- NbPtTa (Fmmm, #69): HSE06 D(E) averaged from about 0.2 eV below to about 0.2 eV above EF 0.577 states/eV per atom
- InO4P (Cmmm, #65), +1.8% shear deformation between [010] and [100]: HSE06 (remark: doubtful: two programs disagree under PBEsol) wavenumber of the lowest-lying optical phonon at the Brillouin zone centre (negative if imaginary) 35.51 1/cm
- S2Se4Sn2Ta (P3m1, #156): MS-B86bl calculated band gap Eg 0.00 eV
- LaS2Y (R-3m, #166): HSE06 D(E) averaged from about 0.2 eV below to about 0.2 eV above EF 0.385 states/eV per atom, average electron speed at the Fermi level 7.315 10⁵ m/s
- Al2GaInN4 (Amm2, #38), -1% (001) biaxial strain: r2SCAN V/N 11.8 Å^3/atom
- P (Amm2, #38), +2% (001) biaxial strain: LDA calculated min. direct gap 0.830 eV; vs observed: unstrained P (orthorhombic black phosphorus (A17), Cmce): band gap = 0.35 eV
- BaLi2Te2 (I4/mmm, #139): revTPSS calculated band gap Eg 1.33 eV
- H2Hg2O3 (P-3m1, #164): vdW-DF-cx bulk modulus B 63 GPa
- AsCoO4 (C2/m, #12), under an applied pressure of 6 GPa: GW (G0W0 from r2SCAN) calculated min. direct gap 3.221 eV
- Ba3OS2 (P-3m1): r2SCAN V/N 28.6 Å^3/atom
- CZr2 (P-3m1, #164), constrained to the Nb2C lattice: PBEsol calculated band gap Eg 0.00 eV
- TiCu3S4 (P-43m): r2SCAN V/N 20.2 Å^3/atom
- Ge3S2Se6Zr (Pm, #6): r2SCAN+D3(BJ) density 4.994 g/cm^3, average nearest-neighbor distance 2.490 Å, unit cell dimension a 6.322 Å, length of lattice vector b 3.558 Å, c 12.52 Å, lattice parameter β (conventional cell) 90.47 deg
- KNa2VO4 (I-42m), at 2.5 GPa: PBEsol wavenumber of the lowest-lying optical phonon at the Brillouin zone centre (negative if imaginary) 142.4 1/cm
- Al2AsInSb2 (P3m1, #156): optB86b-vdW enthalpy of formation -0.15 eV per atom
- Mo2NiPt3 (P-6m2, #187): HSEsol V/N 14.1 Å^3/atom
- F6NaRb2Tl (R-3, #148), -1.5% (0001) biaxial strain: r2SCAN calculated band gap Eg 4.44 eV
- ILaPt (P-3m1, #164), +1.5% (0001) biaxial strain: MACE-MPA-0+D3(BJ) (machine-learned potential) V/N 32.5 Å^3/atom
- MgCd4Te5 (R3m), +2.25% uniaxial strain along [1-100]: PBEsol wavenumber of the lowest-lying optical phonon at the Brillouin zone centre (negative if imaginary) 20.16 1/cm
- BiKSTe (R3m, #160): DD-RSH-CAM calculated min. direct gap 2.190 eV
- IrRu3 (P6_3/mmc, #194): r2SCAN+rVV10 V/N 13.6 Å^3/atom
- CoCuPd8 (Cmmm, #65), under an applied pressure of 6 GPa: SevenNet-0 (machine-learned potential) V/N 14.2 Å^3/atom
- Rb4NbO4 (C2/m): PBEsol D(E) averaged from about 0.2 eV below to about 0.2 eV above EF 0.548 states/eV per atom
- BaCd3Zn (I4mm, #107), constrained to the BaZnIn3 lattice: r2SCAN (remark: without LO-TO splitting) top zone-centre optical mode 122 1/cm